Calculated properties

r2SCAN+D4 run on β-cadmium hydroxide finished: mean atomic volume = 9.8 Å³/atom; vs observed: Cd(OH)2 (Cm): volume 9.85 Å³/atom (diffraction)